Simulation summary

Formula & Space group & Theory & Remark & V/N [Å³/atom] & experiment \\
\hline
WHfO₄ & #119 & MACE-MPA-0 (machine-learned potential) & doubtful: it relaxed to a cell whose proportions differ from the given one's by over 8% & 14.1 & - \\
Si₂GeSn & #156 & GGA-PBEsol & - & 24.0 & - \\
Sn₂Sb₂Te₅ & #8 & GGA-PBEsol & - & 32.3 & - \\
HgCd₃Te₄ & #215 & SevenNet-l3i5+D3(BJ) (machine-learned potential) & - & 34.9 & - \\
Al₄Mg & #2 & EAM (force field) & doubtful & 17.4 & - \\
GaAl₂Sc₂YN₆ & #5 & r²SCAN & - & 10.7 & - \\
full-Heusler GaZrCo₂ & - & GGA-PBEsol & - & 13.3 & - \\
zinc-blende CdS & F-43m & GGA-PBE & - & 26.2 & volume 24.81 Å³/atom (diffraction) \\
NiCuCoRh & #25 & PET-OMat-S (machine-learned potential) & - & 12.1 & - \\
β-quartz GeO2 & P6222 & WC & - & 16.5 & GeO2 (P42/mnm): volume 9.26 Å³/atom (diffraction) \\
Ni₃Co & #139 & PET-OMat-S (machine-learned potential) & - & 10.8 & - \\
Si₂GeC & #115 & GGA-PBEsol & - & 15.0 & - \\
CuAu-type PtNi & - & GGA-PBEsol & - & 12.8 & - \\
Al₂Sc₃N₅ & #139 & GGA-PBEsol & - & 10.2 & - \\
GaAlIn₄N₆ & #8 & r2SCAN+D3(BJ)-ATM & - & 13.8 & - \\
Cu₂Pt & #139 & GGA-PBEsol & - & 12.7 & - \\
Al₂NP & #160 & PET-OMat-S+D3(BJ) (machine-learned potential) & - & 14.8 & - \\
GeSiO₄ & #5 & GGA-PBEsol & - & 15.8 & - \\
RuFe₃Cr₄N₂ & #139 & MACE-MPA-0 (machine-learned potential) & - & 10.5 & - \\
EuAg2Au3 & P6/mmm & GGA-PBEsol & - & 20.3 & - \\
AlFeMo & #107 & GGA-PBEsol & - & 12.9 & - \\
3C-SiC & #216 & PET-MAD-S 1.6+D3(BJ) (machine-learned potential) & - & 10.2 & volume 10.35 Å³/atom (diffraction) \\
Ti₂GeSi₃ & #5 & r²SCAN & - & 14.4 & - \\
ZnCdS₂ & #115 & GGA-PBEsol & - & 21.9 & - \\
rock-salt AlAs & Fm-3m & PET-OMAD-S (machine-learned potential) & - & 18.0 & AlAs (F-43m): volume 22.67 Å³/atom (diffraction) \\
Sr2HfTiO6 & I4/m & GGA-PBEsol & - & 12.6 & - \\
Al7InN4P4 & Cm & PET-OMat-S (machine-learned potential) & - & 15.6 & - \\
c-Si & - & GGA-PBE & - & 20.4 & volume 20.02 Å³/atom (300 K, diffraction) \\
MoTa & #65 & PET-OMat-S (machine-learned potential) & - & 16.9 & - \\
Ta3CN2 & Imm2 & PET-OMAD-S (machine-learned potential) & - & 11.5 & - \\
Ga4AlPN4 & Imm2 & GGA-PBE & - & 13.1 & - \\
AlGaCl6 & C2 & PET-OMat-S+D3(BJ) (machine-learned potential) & - & 22.8 & - \\